We ran r2SCAN on tetragonal GaN in P4_2/mnm and found that its average volume per atom is 11.9 Å^3/atom. Experiment gives GaN (P63mc) a volume of 11.52 Å³/atom (diffraction).